Simulation summary

In₈TeS₃Se₄ in P3m1 | PBE+D3(BJ) | volume: 29.0 Å³ per atom
SiPd in I-4m2 | MACE-MPA-0 (machine-learned potential) | volume: 15.5 Å³ per atom [lab value: SiPd (Pnma): volume = 14.65 Å³/atom (diffraction)]
MnPS3 in C2/m, +1.5% uniaxial strain along [010] | r2SCAN+rVV10 | volume: 20.5 Å³ per atom
ordered CoGe₀.₂₅Si₀.₇₅ in R3 | GFN1-xTB (tight binding) | volume: 11.6 Å³ per atom
FePd₃B₄ in Pm | PET-OMat-S (machine-learned potential) | volume: 10.0 Å³ per atom
BaHgF₄ in R-3m | PBE | volume: 17.8 Å³ per atom
θ-Ni2Si in P63/mmc | PBEsol | volume: 10.6 Å³ per atom [lab value: volume = 10.51 Å³/atom (diffraction)]
cubic strontium stannate in Pm-3m, -1% [001] uniaxial strain | rev-vdW-DF2 | volume: 13.9 Å³ per atom [lab value: unstrained SrSnO3 (Pnma): volume = 13.07 Å³/atom (diffraction)]
SnGeSi₂O₈ in P3, pressure: 4 GPa | PBE | volume: 17.1 Å³ per atom
In₂Al₃P₂As₃ in Cm | PET-OMAD-S (machine-learned potential) | volume: 23.8 Å³ per atom
W₃MoSe₆Te₂ in Pm | rev-vdW-DF2 | volume: 21.9 Å³ per atom
lead bromide (PbBr₂) in P-3m1 | rev-vdW-DF2 | volume: 35.3 Å³ per atom [lab value: PbBr2 (Pnma): volume = 30.34 Å³/atom (diffraction)]
ordered Bi₂Te₀.₅Se₀.₅ in P-3m1 | r2SCAN+D3(BJ) | volume: 32.5 Å³ per atom
lanthanum aluminate (LaAlO₃) in Imma | SevenNet-l3i5+D3(BJ) (machine-learned potential) | volume: 10.9 Å³ per atom [lab value: LaAlO3 (Pm-3m): volume = 11.11 Å³/atom (diffraction)]
o-hafnium oxide in Pca2₁ | PBE | volume: 11.2 Å³ per atom [lab value: HfO2 (P21/c): volume = 11.53 Å³/atom (diffraction)]
TaVMoO₈ in Cm, +1% [001] uniaxial strain | PET-OMat-S (machine-learned potential) | volume: 13.8 Å³ per atom
PdNi₃Si₂ in P-3m1, pressure: 1.5 GPa | PBEsol | volume: 11.4 Å³ per atom
TiSi2O6 in C222, at 12 GPa | rigid-ion Morse (force field) | volume: 14.2 Å³ per atom
Sr₄PtO₆ in R-3c | PBEsol | volume: 14.6 Å³ per atom [lab value: volume = 14.81 Å³/atom (diffraction)]
C15 CaAl₂ in Fd-3m | LDA | volume: 20.2 Å³ per atom [lab value: volume = 21.49 Å³/atom (diffraction)]
ordered Ta₀.₅Nb₀.₅N in P-6m2, +2% equibiaxial strain in (0001) | PBE | volume: 11.0 Å³ per atom
SnVS3Se in P3m1, at 6 GPa | PBE+D3(BJ) | volume: 17.8 Å³ per atom
sodium niobate (NaNbO₃) in R3m | PET-OMAD-S (machine-learned potential) | volume: 12.4 Å³ per atom [lab value: NaNbO3 (Pbcm): volume = 11.88 Å³/atom (diffraction)]
Nb2CoAlS2 in Pm | PBE | volume: 15.3 Å³ per atom
AlB₂N₃ in Cm | LDA | volume: 8.9 Å³ per atom
ordered Zn₀.₂₅Cd₀.₇₅S in Cm, +3% [001] uniaxial strain | PBE+D3(BJ) | volume: 24.0 Å³ per atom
TaSnS₂ in P6₃/mmc | PBE | volume: 21.4 Å³ per atom [lab value: volume = 20.49 Å³/atom (diffraction)]
GeBiSbSe₄ in I-4m2 | PBE | volume: 27.7 Å³ per atom
SnSi₂O₆ in C2, -1.5% equibiaxial strain in (001) | rigid-ion Morse (force field) | volume: 14.4 Å³ per atom
La₂IrSn₄ in Amm2, +3% equibiaxial strain in (010) | PBEsol | volume: 26.9 Å³ per atom
pyrite copper disulfide, -2% [111] uniaxial strain | r2SCAN | volume: 16.0 Å³ per atom [lab value: unstrained CuS2 (Pa-3): volume = 16.17 Å³/atom (diffraction)]
zinc-blende copper(I) bromide, +2% equibiaxial strain in (111) | r2SCAN | volume: 23.1 Å³ per atom [lab value: unstrained CuBr (F-43m): volume = 23.09 Å³/atom (diffraction)]